Simulation summary

r2SCAN+rVV10 predicts that Mg2CdSe3 in Cc has a density of 4.12 g cm⁻³, a ΔE vs. competing phases of 14 meV/atom and an E_coh of 3.38 eV per atom. r2SCAN+rVV10 gives the (101) surface of CaWO4 in I41/a a γ_surf of 0.88 J/m^2. HSE06 with spin-orbit coupling where it matters, averaged at 300 K, over all directions gives CuGe12Si16P3 in P1 a HSE06 mean hole effective mass mh* of 0.37 m_0. r²SCAN gives LaZnSbO in P4/nmm a density of 6.59 g cm⁻³ and a ΔE vs. competing phases of -71 meV/atom. r²SCAN predicts that CaNi4P2 in P4_2/mnm has a B0 of 163 GPa. r2SCAN+rVV10 gives BaIn2Sb4 in Pnma a net magnetization of 0.00 Bohr magnetons per atom. r²SCAN gives SrCuO2 in Cmcm a volume per atom of 14.2 Å3/atom. r²SCAN predicts that the (211) surface of Ca3Ni4Si4 in I-43m (no spin) has a γ_surf of 1.38 J/m^2. r²SCAN gives Dy2InGe2 in P4/mbm a density of 8.65 g cm⁻³, a ΔE vs. competing phases of 0 meV/atom and a D(EF) of 0.45 per eV per atom. r²SCAN gives AgGaTe2 in I-42d a κL along a at room temperature (BTE, r2SCAN) of 1.69 W/mK, a r2SCAN lattice thermal conductivity κL in the b direction at room temperature from the phonon Boltzmann equation of 1.69 W/mK, a lattice thermal conductivity along the c axis at room temperature (BTE, r2SCAN) of 1.73 W/mK, a κ-weighted median phonon MFP (r2SCAN, BTE, 300 K) of 70.9 nm, a Tr(κL)/3 of the isotopically pure material at room temperature (BTE, r2SCAN functional) of 1.71 W/mK and a r2SCAN BTE 4ph share of heat-carrying phonon scattering at room temperature of 24.5 %. As measured, AgGaTe2 (I-42d) has a thermal conductivity of 1 W/(m K) (chalcopyrite, 300 K). Boltzmann equation in r2SCAN+rVV10 predicts that Mg4Se3S in Pmm2 has a r2SCAN BTE coherent share of κ_lat at room temperature of 0.77 %, a ratio of largest to smallest principal lattice thermal conductivity at room temperature from the phonon Boltzmann equation at the r²SCAN level of 1.30, a r2SCAN BTE phonon thermal conductivity κph in the direction of poorest heat conduction at room temperature of 13.19 W/mK, a mean phonon Γ/ω at room temperature (r2SCAN BTE) of 0.74 % and a mean phonon thermal conductivity κph at room temperature calculated using r2SCAN with van der Waals corrections of 14.72 W/mK. HSE06 with independent particles, at long wavelengths predicts that CrVO4-type iron phosphate has a static birefringence Δn (HSE06, IPA) of 0.140 and a static refractive index (HSE06, independent-particle approximation) of 1.86. Experiment gives FePO4 (phase not stated) a refractive index of 1.77 (at 589 nm, greatest principal value). r²SCAN gives Hf6NiSn2 in P-62m a volume per atom of 20.6 Å3/atom. HSE06 with spin-orbit coupling where it matters, over all directions predicts that CsAuTe in Pmma has a CBM effective mass of 0.32 m_0. r²SCAN gives the (110) FeCrTeO6 surface in P-42_1m an IP of 6.78 eV. r2SCAN+U predicts that BaV3O8 in P2_1/m has a modulus of rigidity (G) of 33 GPa and a Young's modulus E of 86 GPa. r2SCAN+rVV10 gives the (10-13) Nb2AuAl3 surface in P6_3/mmc a γ_surf of 2.38 J/m^2. derived from AMSET without the carriers' screening of phonons (r2SCAN's bands fitted to HSE06's, with spin-orbit coupling), and from the phonons' Boltzmann equation (r2SCAN) gives kesterite Ag2ZnGeS4 in I-4 an n-type zT_max at 600 K with κ_lat extrapolated from 300 K of 0.51. r²SCAN gives Ca4Ir6O19 in I23 a modulus of rigidity (G) of 35 GPa and a Young's modulus E of 93 GPa. Meep, on r2SCAN+rVV10 gives ZrCoP in Pnma a wire-grid polarizer extinction ratio at 193 nm of 26.9 dB and a WGP transmittance at 193 nm of 29 %. Boltzmann equation in r2SCAN gives corundum-type indium oxide a r2SCAN BTE coherent share of κ_lat at room temperature of 1.90 %, a ratio of largest to smallest principal lattice thermal conductivity at room temperature from the phonon Boltzmann equation at the r²SCAN level of 1.00, a r2SCAN BTE phonon thermal conductivity κph in the direction of poorest heat conduction at room temperature of 16.04 W/mK, a mean phonon Γ/ω at room temperature (r2SCAN BTE) of 1.82 % and a κl,avg at room temperature (r²SCAN) of 16.0 W/mK. In experiments on In2O3 (Ia-3), the thermal conductivity is 15 W/(m K) (single crystal, 300 K). r²SCAN predicts that Ti3PdAl4 in P4/mmm has an inverse absorption coefficient α⁻¹ at 30.4 nm from time-dependent density functional theory of 15.5 nm, an inverse absorption coefficient α⁻¹ at 58.4 nm from time-dependent density functional theory of 30.5 nm, a reflectivity at 30.4 nm (TDDFT) of 0.62 % and a reflectivity at 58.4 nm (TDDFT) of 4.85 %. r2SCAN+U gives V(PO4)F in C2/c a volume per atom of 11.6 Å3/atom. r²SCAN predicts that chalcopyrite CuBS2 (temperature: 600, carriers: electrons, doping: 19) has a second-best-axis μn at 600 K computed with AMSET of 156 cm²/(V s), a fraction of electron scattering due to polar phonons in the pure crystal at 600 K of 91 %, an inverse electron lifetime due to polar phonons in the impurity-free crystal at 600 K of 25.2 per ps, an AMSET-calculated mobility at 600 K for an electron concentration of 10¹⁹ cm⁻³ of 67 cm²/(V s), an n-type electrical conductivity from AMSET at a carrier density of 10¹⁹ cm⁻³ and T = 600 K of 107 S/cm and an AMSET-calculated best-axis power factor (PF) at 600 K, maximized over electron concentration of 38.1 μW/(cm K²). r2SCAN+rVV10 gives calcium telluride (CaTe) in I-4m2 a net magnetization of 0.00 Bohr magnetons per atom. r²SCAN gives the (110) surface of zinc-blende InAs in F-43m a γ_surf of 0.57 J/m^2. In experiments on the (110) surface of InAs (F-43m), the surface energy is 0.43 J/m² (single crystal, (110) face, indentation). r²SCAN gives Dy2Hg3Sn3 in Pmmm an E_form of -0.45 eV per atom. HSE06+D3 gives Pb2Sb2S5 in Pnma a theoretical lowest direct bandgap of 1.54 eV, a density of 6.38 g cm⁻³ and a ΔE vs. competing phases of 4 meV/atom. Experimentally, Pb2Sb2S5 (orthorhombic) has a density of 5.95 g/cm³ (single crystal, calculated from lattice parameters, X-ray). r²SCAN gives Ti2SnO6 in P42/mnm a density of 5.22 g cm⁻³, a ΔE vs. competing phases of 39 meV/atom and an E_coh of 6.08 eV per atom. derived from AMSET without the carriers' screening of phonons (r2SCAN's bands fitted to HSE06's, with spin-orbit coupling), and from the phonons' Boltzmann equation (r2SCAN+rVV10) predicts that Rb2Te3 in Pnma has a dimensionless figure of merit at 600 K, optimized over hole concentration, with the phonon thermal conductivity scaled from 300 K of 0.513. r2SCAN+rVV10 gives Na3Cd5 in I-4m2 a B0 of 34 GPa. r²SCAN predicts that the (104) surface of SrPd2As2 in I4/mmm has a γ_surf of 0.70 J/m^2.